compound  symmetry  case  theory  remark  result  experimental value
hexagonal AuLi2P  P63/mmc, no. 194  (0001) in-plane biaxial strain of +2.4%  PBE+D4  without LO-TO splitting  top optical phonon 466 cm⁻¹  -
orthorhombic O4TaV  Pmmm, no. 47  -  r²SCAN  -  energy of formation -2.8 eV per atom  -
WMo7N8  P3m1  -0.5% biaxial strain in the (0001) plane  GGA-PBEsol  -  density of states within about 0.4 eV of the Fermi level 0.403 states/eV per atom; energy relative to the unstrained cell 1.124 meV/atom; mean in-plane stress, positive in tension -3.277 GPa  -
wurtzite MgO  P63mc  -  GGA-PBE  without LO-TO splitting  top optical phonon 522 cm⁻¹  MgO (rocksalt, Fm-3m): highest zone-centre phonon 396 cm⁻¹ (single crystal, 300 K, infrared spectroscopic ellipsometry)
CoNiSi4  R-3m  +4.5% uniaxial strain along [0001], other dimensions held  GGA-PBE  -  density of states within about 0.2 eV of the Fermi level 0.212 states/eV per atom; uniaxial stress, positive in tension 10.69 GPa  -
WMoSe4  P-6m2  -  GLLB-SC  -  mean electron mass 0.51 electron masses  -
orthorhombic ordered Sn0.125Si0.875  Amm2, no. 38  -  GGA-PBEsol  -  lowest optical phonon at the zone centre (negative if imaginary) 56.06 cm⁻¹  -
orthorhombic NbSi2V  Pmmm, no. 47  -  GGA-PBE  -  energy of formation -0.3 eV per atom  -